DFT results

As measured, CsCl (Pm-3m) has an ionisation energy of 7.71 eV (photoelectric threshold). Calculations on the (1 1 0) face of cubic cesium chloride in Pm-3m (11.2 Å thick film) with DFT (LDA) yield an ionization energy of 5.67 eV.
With DFT-PBE, we obtain for the (1 1 0) face of roquesite (copper indium sulfide) (5.9 Å thick film) a surface energy γ of 0.39 J/m2.
With r2SCAN+SOC, we obtain for a neutral Ag monovacancy in cubic RbAgF3 in Pm-3m (35-atom simulation cell) a DOS within ~0.4 eV of EF of 0.242 states/eV per atom.
Calculations on S incorporated on the P sublattice (next to 2 B) in tetragonal GaB2P3 in I-4m2 (substitution level 1/15) with RPBE (remark: doubtful: it includes the strain energy of another functional's geometry) yield a ΔE_sub of 1.00 eV.
Calculations on Cu in Fm-3m with DFT-PBE yield a DOS within ~0.4 eV of EF of 0.325 states/eV per atom.
With DFT-PBE, we obtain for the (0 1 0) face of monoclinic InGa3AlAs5 in Cm (8.3 Å thick film) an ionization energy of 5.05 eV.
Calculations on monoclinic Zr2Sn2SSe7 in Cm with DFT (LDA) yield a DOS within ~0.4 eV of EF of 0.258 states/eV per atom.
Calculations on Sn2GeSiC2N8 in Pm with PET-OMat-S+D3(BJ) (machine-learned potential) yield a formation enthalpy of 0.23 eV atom⁻¹.
With optB88-vdW, we obtain for a two-dimensional crystal of WMoTe2Se2 a formation enthalpy of -0.29 eV atom⁻¹.
Calculations on the (1 0 0) face of D023 zirconium trialuminide in I4/mmm (4.0 Å thick film) with DFT-PBEsol yield a surface energy γ of 1.87 J/m2.
Experimentally, K3ScV2O8 (P-3m1) has a = 5.764, c = 7.475 Å (single crystal, 293 K, single-crystal X-ray diffraction). With DFT-PBE, we obtain for glaserite-type K3ScV2O8 a theoretical density of 2.920 g/cc, an average distance from each atom to its closest neighbor of 1.969 angstrom, an a of 5.830 angstrom, a c lattice constant of 7.577 angstrom and an average distance between K and its 7 nearest neighbours of 2.955 angstrom.
With HSE06+D3(BJ), we obtain for the (0 1 0) face of orthorhombic CdHg2Te3 in Imm2 (13.8 Å thick film) an E_vac − E_CBM of 4.20 eV.
Calculations on W incorporated on the Hf sublattice in rock-salt hafnium nitride (doped with 25% tungsten) with DFT-PBEsol yield a DOS within ~0.4 eV of EF of 0.388 states/eV per atom.
With Stillinger-Weber (force field), we obtain for Cd2HgS3 in Cmc21 an atomic volume of 24.9 A^3/atom.
With DFT-PBE, we obtain for the (0 0 1) face of CrB-type strontium monosilicide in Cmcm (12.1 Å thick film) a surface energy γ of 0.59 J/m2.
Calculations on a (10-10) thin film of CsY (thickness ~8 Å, K replacing the outermost Cs atoms) with DFT-PBEsol yield an average distance from each atom to its closest neighbor of 3.492 angstrom, a distance between the outermost atomic planes of 7.760 angstrom and a distance from a substituted site to the nearest host atom in the film of 4.353 angstrom.
Calculations on a neutral Sb antisite on the Bi site (next to 4 Se and 2 Te) in a sheet of Bi2InSbTe3Se3 (20 atoms per supercell, pure elements as reference) with r2SCAN+D3(BJ) (remark: doubtful: it includes the strain energy of another functional's geometry) yield a formation energy of 0.44 eV.
With PET-OMat-S (machine-learned potential), we obtain for cubic CdNi2O4 in Fd-3m an atomic volume of 11.6 A^3/atom.
With DFT-r2SCAN, we obtain for the (001) surface of CoCu5 in P2/m (6.2 Å film) a magnetization M of 0.31 Bohr magnetons per atom.
Calculations on β-copper(I) tetraiodomercurate(II) in I-42m with DFT-PBE yield a formation enthalpy of -0.36 eV atom⁻¹.
With DFT-PBE, we obtain for the (11-20) face of trigonal MnZnOTe in P3m1 (3.9 Å thick film) a surface energy γ of -0.09 J/m2.
With PET-OMat-S+D3(BJ) (machine-learned potential), we obtain for trigonal Sc6InGa2N9 in P-31m a formation enthalpy of -1.42 eV atom⁻¹.
With HSE06@PBE, we obtain for the (11-20) face of trigonal calcium nitride chloride in P-3m1 (3.6 Å thick film) a calculated bandgap of 1.76 eV.
With DFT-PBEsol, we obtain for the (0 0 1) face of PbCl2-type barium chloride (14.0 Å thick film) a surface energy γ of 0.28 J/m2.